{"formula": "ordered WS1.25Se0.75", "sg": "P3m1", "case": "at 0.5 GPa", "xc": "rVV10", "mean atomic volume [Å^3/atom]": 19.4}
{"formula": "Rh2CaBaGe2", "sg": "P4mm", "xc": "r²SCAN", "mean atomic volume [Å^3/atom]": 24.6}
{"formula": "Sn4SSeTe2", "sg": "R-3m", "case": "at 3 GPa", "xc": "GGA-PBEsol", "mean atomic volume [Å^3/atom]": 26.4}
{"formula": "PbRh2Fe", "sg": "I4/mmm", "xc": "HSE", "mean atomic volume [Å^3/atom]": 15.6}
{"formula": "SrAlAuS3", "sg": "Cmcm", "xc": "MACE-MPA-0 (machine-learned potential)", "mean atomic volume [Å^3/atom]": 22.3}
{"formula": "B2 MgTl", "sg": "Pm-3m", "experimental value": "volume 23.88 Å³/atom (diffraction)", "xc": "PET-OMAD-S (machine-learned potential)", "mean atomic volume [Å^3/atom]": 23.5}
{"formula": "cubic scandium nitride", "experimental value": "volume 11.46 Å³/atom (diffraction)", "xc": "r2SCAN+D3(BJ)-ATM", "mean atomic volume [Å^3/atom]": 11.3}
{"formula": "ferruccite (NaBF4)", "sg": "Cmcm", "case": "at 3 GPa", "experimental value": "NaBF4 (Cmcm) at ambient pressure: volume 12.11 Å³/atom (diffraction)", "xc": "HSE", "mean atomic volume [Å^3/atom]": 11.2}
{"formula": "NiCuH3", "sg": "Pm-3m", "xc": "DFT-LDA", "mean atomic volume [Å^3/atom]": 6.2}
{"formula": "Ga2In2Se3Te", "sg": "R3m", "xc": "r2SCAN+D3(BJ)", "mean atomic volume [Å^3/atom]": 28.4}
{"formula": "CuCd2GaTe4", "sg": "I-4", "xc": "OFR2", "mean atomic volume [Å^3/atom]": 30.2}
{"formula": "niobium tetrafluoride", "sg": "I4/mmm", "xc": "vdW-DF-cx", "mean atomic volume [Å^3/atom]": 13.5}
{"formula": "Zr2Au3In2", "sg": "R-3m", "xc": "SevenNet-l3i5 (machine-learned potential)", "remark": "doubtful: it relaxed to a cell whose proportions differ from the given one's by over 8%", "mean atomic volume [Å^3/atom]": 22.2}
{"formula": "Ag3SO4F", "sg": "P-43m", "xc": "SevenNet-l3i5 (machine-learned potential)", "mean atomic volume [Å^3/atom]": 14.6}
{"formula": "Zn3AuMg2", "sg": "R-3m", "xc": "MACE-MPA-0 (machine-learned potential)", "mean atomic volume [Å^3/atom]": 17.1}
{"formula": "ordered ZnSe0.25S0.75", "sg": "P-43m", "xc": "vdW-DF3-opt2", "mean atomic volume [Å^3/atom]": 20.3}
{"formula": "PZO", "sg": "P21/m", "case": "at 16 GPa", "experimental value": "PbZrO3 (Pbam) at ambient pressure: volume 14.27 Å³/atom (100 K, diffraction)", "xc": "BLYP", "mean atomic volume [Å^3/atom]": 13.2}
{"formula": "In4Cu", "sg": "Pm-3m", "xc": "SOGGA", "mean atomic volume [Å^3/atom]": 24.9}
{"formula": "InSc2YN", "sg": "P4/mmm", "case": "-0.75% uniaxial strain along [110]", "xc": "HSE12", "mean atomic volume [Å^3/atom]": 19.0}
{"formula": "Ir3Cr", "sg": "Pm-3m", "case": "+1% uniaxial strain along [111]", "xc": "MACE-MPA-0 (machine-learned potential)", "mean atomic volume [Å^3/atom]": 14.1}
{"formula": "ordered CdSe0.5Te0.5", "sg": "I-42d", "xc": "TM", "mean atomic volume [Å^3/atom]": 31.3}
{"formula": "1T-niobium diselenide", "case": "+0.75% uniaxial strain along [1-100]", "experimental value": "unstrained NbSe2 (P-6m2): volume 21.56 Å³/atom (diffraction)", "xc": "DFT-LDA", "mean atomic volume [Å^3/atom]": 20.3}
{"formula": "ordered GaAs0.5P0.5", "sg": "Cmmm", "xc": "DFT-LDA", "mean atomic volume [Å^3/atom]": 22.3}
{"formula": "NiPdIn2", "sg": "P4/mmm", "xc": "r²SCAN", "mean atomic volume [Å^3/atom]": 16.4}